Simulation summary

Task: estimate the r²SCAN result for a substitutional W impurity at the Nb site in trigonal HfNb₂C₃ [P-3m1, trigonal] (sublattice concentration 1/8).
Answer: density of states within about 0.4 eV of the Fermi level 0.296 states/eV per atom

Q: What does r2SCAN+D3(BJ)-ATM give for a substitutional Sn impurity at the Nb site in rhombohedral Sc₃NbO [R-3m, rhombohedral] (sublattice concentration 1/7)?
A: The density of states within about 0.4 eV of the Fermi level is 0.833 states/eV per atom.

Q: What does rVV10 give for a substitutional Sb impurity at the Te site (site 8 of 8) in trigonal W₂TiMoTe₈ [P3m1, trigonal] (sublattice concentration 1/24)?
A: The density of states within about 0.4 eV of the Fermi level is 0.415 states/eV per atom.

Task: estimate the DFT-LDA result for D019 MoCo3 [P63/mmc].
Answer: density of states within about 0.4 eV of the Fermi level 0.959 states/eV per atom and largest spin moment on one atom 0.012 μB

Q: What does r2SCAN+D3(BJ) give for rhombohedral Ti₃Nb₂Al₂C₃ [R-3m, rhombohedral]?
A: The density of states within about 0.4 eV of the Fermi level is 0.331 states/eV per atom.

Q: What does r²SCAN give for a neutral vacancy on the Sr sublattice (next to 6 Au and 6 Ga) in trigonal Sr₃Mg₂Au₄Ga₂ [P-3m1, trigonal] (44-atom supercell)?
A: The density of states within about 0.4 eV of the Fermi level is 0.495 states/eV per atom.

Task: estimate the GGA-PBEsol result for tetragonal ordered Ba₁.₅Ca₀.₅Mg [P4/mmm, tetragonal].
Answer: density of states within about 0.4 eV of the Fermi level 1.162 states/eV per atom

Q: What does r²SCAN give for a sheet of ordered LaSe₀.₅S₀.₅Te₂?
A: The density of states within about 0.4 eV of the Fermi level is 0.166 states/eV per atom.

Q: What does GGA-PBEsol give for Sn substituting for Pd in δ-Pd2Al3 [P-3m1] (1 in 18)?
A: The density of states within about 0.4 eV of the Fermi level is 0.219 states/eV per atom.

Q: What does r²SCAN give for tetragonal Pd₁₅AgSn₄ [P4/mmm, tetragonal]?
A: The density of states within about 0.4 eV of the Fermi level is 0.600 states/eV per atom.

Q: What does GGA-PBEsol give for neutral Ir on the Ta site in rhombohedral ZrTa₂Ir₂Ga₂ [R-3m, rhombohedral] (28-atom supercell)?
A: The density of states within about 0.4 eV of the Fermi level is 0.472 states/eV per atom.

Task: estimate the r²SCAN result for a substitutional Ge impurity at the Fe site in cubic SrFeO₃ (doped with 12.5% germanium).
Answer: density of states within about 0.4 eV of the Fermi level 0.133 states/eV per atom, spin polarisation near the Fermi level 36.64 %, net spin moment of the cell 27.73 μB and largest spin moment on one atom 3.500 μB

Task: estimate the r²SCAN result for a substitutional Zn impurity at the Cu site in orthorhombic Cu₂GeSe₃ (doped with 10% zinc).
Answer: density of states within about 0.4 eV of the Fermi level 0.158 states/eV per atom

Task: estimate the r²SCAN result for Zn substituting for Al in CoNi3Al4 [Cmmm] (4.17% Zn).
Answer: density of states within about 0.4 eV of the Fermi level 0.373 states/eV per atom, spin polarisation near the Fermi level -8.30 % and largest spin moment on one atom 1.083 μB

Task: estimate the HSE result for a substitutional As impurity at the Si site in ThSi2-type YSi₂ [I4₁/amd, tetragonal] (sublattice concentration 1/20).
Answer: density of states within about 0.4 eV of the Fermi level 0.329 states/eV per atom

Q: What does r2SCAN+rVV10 give for neutral Co on the Ir site in cubic Sc₂IrCo [Fm-3m, cubic] (32-atom supercell)?
A: The density of states within about 0.4 eV of the Fermi level is 0.400 states/eV per atom, the spin polarisation near the Fermi level is -7.35 %, the net spin moment of the cell is 3.183 μB and the largest spin moment on one atom is 1.264 μB.

Task: estimate the GGA-PBEsol result for neutral Al on the La site in tetragonal La₂Cu₄AlSn₃ [P-4m2, tetragonal] (30-atom supercell).
Answer: density of states within about 0.4 eV of the Fermi level 0.398 states/eV per atom

Task: estimate the rVV10 result for a substitutional Ga impurity at the Sn site (next to 3 S and 3 Se) in monoclinic ordered VSnS₂.₅Se₁.₅ [Pm, monoclinic] (sublattice concentration 1/4) (remark: doubtful: the cells may differ in a second way, such as a distortion that only some of them made, so their differences needn't come from the stated change).
Answer: density of states within about 0.4 eV of the Fermi level 0.522 states/eV per atom, spin polarisation near the Fermi level 43.28 %, net spin moment of the cell 2.808 μB and largest spin moment on one atom 0.892 μB

Q: What does SG4 give for hexagonal Zr₄InSiC₂ [P-6m2, hexagonal]?
A: The density of states within about 0.4 eV of the Fermi level is 0.363 states/eV per atom.

Q: What does MGGAC give for a neutral vacancy on the Pd sublattice (6-fold site) in monoclinic Ca₂Pd₃Sb₂ [C2/m, monoclinic] (28-atom supercell)?
A: The density of states within about 0.4 eV of the Fermi level is 0.402 states/eV per atom.

Task: estimate the r2SCAN+D3(BJ) result for a neutral vacancy on the Hf sublattice (site 2 of 2) in orthorhombic ordered Hf₀.₇₅Zr₀.₂₅Ru [Pmmm, orthorhombic] (32-atom supercell).
Answer: density of states within about 0.4 eV of the Fermi level 0.280 states/eV per atom

Q: What does GGA-PBEsol give for CoNi3 [P-6m2]?
A: The density of states within about 0.4 eV of the Fermi level is 1.316 states/eV per atom, the spin polarisation near the Fermi level is -70.03 % and the largest spin moment on one atom is 1.733 μB.
Experimentally, CoNi3 (alloy, Fm-3m) has an ordered moment of 1.9 μB (for Co, neutron diffuse scattering).

Q: What does HSE give for neutral Cu on the Al site in orthorhombic PtNi₂CuAl₄ [Pmmm, orthorhombic] (32-atom supercell)?
A: The density of states within about 0.4 eV of the Fermi level is 0.271 states/eV per atom.

Q: What does AM05 give for La2RuCo3 [P63/mmc]?
A: The density of states within about 0.4 eV of the Fermi level is 1.417 states/eV per atom.